wurtzite ZnS [P6$_3$mc, no. 186] by DFT-PBEsol → elastic constant C33 150.2 GPa, elastic constant C44 28.51 GPa, Poisson's ratio (Hill average) 0.311, longitudinal speed of sound in a polycrystal 5.433 km/s, transverse speed of sound in a polycrystal 2.845 km/s, elastic Debye temperature 353.5 K; vs experiment: C33 140 GPa (single crystal, ultrasonic), C44 28.6 GPa, Poisson's ratio 0.31 (single crystal); ZnS (F-43m): longitudinal speed of sound 5.398 km/s (295 K, Voigt-Reuss-Hill average of measured elastic constants), transverse speed of sound 2.78 km/s (from the shear modulus and density); ZnS (phase not stated): Debye temperature 315 K (calorimetric, low-temperature limit)